DFT results

At the HSE06 hybrid DFT level, Ga5N2P2Sb (space group R3m, No. 160) (remark: doubtful: it includes the strain energy of another functional's geometry) shows an enthalpy of formation of -0.1 eV per atom.
At the DFT (PBEsol) level, HfTiSi (space group P4/nmm, No. 129) shows an enthalpy of formation of -0.5 eV per atom.
According to r2SCAN meta-GGA, V2CoIn (space group Immm) has an electronic DOS in a window of about ±0.2 eV centered on the Fermi energy of 1.017 states/eV per atom and a mean Fermi velocity ⟨vF⟩ of 2.312 10⁵ m/s.
At the SevenNet-l3i5 (machine-learned potential) level, Eu2PtCuAl4 (space group Amm2) shows an enthalpy of formation of -0.6 eV per atom.
At the DFT (PBEsol) level, YNiGe2 (space group Cmcm, No. 63) (+2% (010) biaxial strain) shows a volume per atom of 18 A^3/atom.
According to r2SCAN meta-GGA, ordered Mg0.8Zn0.2Se (space group R3m, No. 160) has a volume per atom of 25 A^3/atom.
According to PET-OMat-S (machine-learned potential), YSc2Pb4 (space group Immm, No. 71) (remark: doubtful: it relaxed to a cell whose proportions differ from the given one's by over 8%) has an enthalpy of formation of -0.2 eV per atom.
At the r2SCAN meta-GGA level, PuAl3 (space group Pm-3m) (+4.5% biaxial strain in the (001) plane, other dimensions held) shows a magnetic moment per atom of 0.0 Bohr magnetons per atom.
According to DFT (PBEsol), MgLi2SiSe4 (space group I-42m, No. 121) has a volume per atom of 23 A^3/atom.
At the DFT (PBEsol) level, SrCaTeO5 (space group Cm, No. 8) shows a bulk modulus B of 92 GPa.
According to DFT (PBEsol), InAl2B2BiSb4 (space group Imm2) has a volume per atom of 25 A^3/atom.
At the r2SCAN meta-GGA level, Hf2RuPdP2 (space group Cm, No. 8) shows a volume per atom of 18 A^3/atom.
At the MACE-MPA-0 (machine-learned potential) level, sodium lanthanum titanate (space group P4/mmm, No. 123) shows a lowest ω_opt(Γ) (< 0 if imaginary) of -40.15 1/cm.
At the DFT (PBEsol) level, VFe2Pt2 (space group C2/m, No. 12) (+1% uniaxial deformation along [010]) (remark: doubtful) shows a volume per atom of 13 A^3/atom.
At the rev-vdW-DF2 level, H2MgF4 (space group C2/m, No. 12) shows an average distance from the Mg site to its 2 nearest neighbors of 2.057 Å.
According to r2SCAN meta-GGA, K2PbSnGeS4 (space group Cm) has an enthalpy of formation of -0.8 eV per atom.
At the DFT-LDA level, Ag3In2Sn2 (space group I4mm, No. 107) shows a calculated band gap of 0.0 eV.
At the HSE06 hybrid DFT level, PbCdF4 (space group P4/mmm) (at 15 GPa) shows an average electron effective mass of 0.45 m0.
According to HSE06 hybrid DFT, Ba2LaNbO6 (space group C2/m, No. 12) (under +4.5% shear between [010] and [100]) has a calculated band gap of 4.6 eV.
At the DFT-LDA level, Sr2RhZn (space group P21/m) (remark: doubtful: it includes the strain energy of another functional's geometry) shows an enthalpy of formation of -0.3 eV per atom.
At the r2SCAN+D3(BJ) level, VW3S3Se5 (space group P3m1) shows a calculated band gap of 0.0 eV.
According to MACE-MPA-0 (machine-learned potential), MoCo3 (space group R-3m) has an enthalpy of formation of 0.0 eV per atom. As measured, MoCo3 (P63/mmc) has a formation enthalpy of -21.2 kJ/mol (298 K, solid-electrolyte emf data).
According to r2SCAN meta-GGA, Cu2TiSe2Te (space group Imm2, No. 44) has a calculated band gap of 0.5 eV.
At the PET-OMAD-S+D3(BJ) (machine-learned potential) level, Cd2Al2Se3Te2 (space group P-3m1, No. 164) shows a lowest ω_opt(Γ) (< 0 if imaginary) of 28.71 1/cm.